Formula	Space group	Case	expt.	Theory	Remark	Result
hexagonal molybdenum phosphide	P6$_{3}$/mmc	-	-	HSEsol	-	electronic DOS in a window of about ±0.4 eV centered on the Fermi energy 0.313 states/eV per atom
tetragonal BaMg$_{2}$AuZn	I4mm	-	-	r2SCAN-L	doubtful: it includes the strain energy of another functional's geometry	formation energy -0.40 eV/atom
rhombohedral BaSrPb$_{2}$Br$_{2}$	R3m	1 + 1 superlattice	-	AM05	doubtful: it includes the strain energy of another functional's geometry	formation energy -1.26 eV/atom
rhombohedral Sc$_{4}$CoZnAlGa	R$\bar{3}$m	2 + 2 superlattice	-	DFT-PBEsol	-	ρ$_{calc}$ 4.762 g cm⁻³; mean nearest-neighbour distance 2.773 Å; lattice parameter a 4.631 Å; cell length c 45.15 Å; mean Ga–neighbor distance (14 nearest neighbors) 3.020 Å; mean Al–neighbor distance (14 nearest neighbors) 3.020 Å
orthorhombic Ba$_{2}$LiCuAs$_{2}$	Amm2	2 + 2 superlattice	-	DFT (LDA)	doubtful: the gap is so narrow that the bands may be inverted	electron band mass 0.19 m0
monoclinic Hf$_{2}$V$_{4}$AsP	C2/m	2 + 2 superlattice	-	DFT (r2SCAN)	-	mean P–neighbor distance (9 nearest neighbors) 2.499 Å; mean As–neighbor distance (9 nearest neighbors) 2.551 Å
wolframite-type magnesium molybdate	P2/c	-	MgMoO4 (C2/m): volume 13.23 Å³/atom (293 K, diffraction)	DFT-PBEsol	-	cell volume per atom 10.8 Å³/atom
orthorhombic Zr$_{3}$GaC	Cmcm	-	-	DFT (r2SCAN)	-	electronic DOS in a window of about ±0.4 eV centered on the Fermi energy 0.616 states/eV per atom
monoclinic TaNbSe$_{2}$S$_{2}$	Cm	1 + 1 superlattice	-	r2SCAN+D3(BJ)	-	formation energy -1.09 eV/atom
tetragonal CaMg$_{2}$Sb$_{2}$	I4/mmm	-	CaMg2Sb2 (P-3m1): volume 28.51 Å³/atom (diffraction)	DFT (r2SCAN)	-	cell volume per atom 28.1 Å³/atom
tetragonal MgCu$_{2}$SnS$_{4}$	P$\bar{4}$2m	-	-	DFT (r2SCAN)	-	lattice parameter a 5.516 Å; cell length c 5.401 Å; ρ$_{calc}$ 4.025 g cm⁻³; mean nearest-neighbour distance 2.342 Å; mean S–neighbor distance (4 nearest neighbors) 2.374 Å
cubic TaRuCoAl	F$\bar{4}$3m	-	-	SOGGA	-	formation energy -0.51 eV/atom
Co2Al2SiGe	P4mm	1 + 1 superlattice	-	DFT-PBEsol	doubtful	electronic DOS in a window of about ±0.4 eV centered on the Fermi energy 0.537 states/eV per atom; maximum spin magnetic moment on a single atom 0.000 μB; spin polarisation near the Fermi level 8.63 %
tetragonal CuHg$_{2}$BSe$_{2}$S$_{2}$	P$\bar{4}$	2 + 2 superlattice	-	DFT (r2SCAN)	-	ρ$_{calc}$ 6.925 g cm⁻³; mean nearest-neighbour distance 2.196 Å; lattice parameter a 5.668 Å; cell length c 10.41 Å; mean nearest-neighbour distance of S 1.907 Å; mean nearest-neighbour distance of Se 2.117 Å
orthorhombic Al$_{2}$SbAs	Cmmm	3 + 3 superlattice	-	DFT (r2SCAN)	-	calculated band-gap energy 1.24 eV
orthorhombic Y$_{2}$SiGe	Amm2	1 + 1 superlattice	-	mBEEF	-	cell volume per atom 22.1 Å³/atom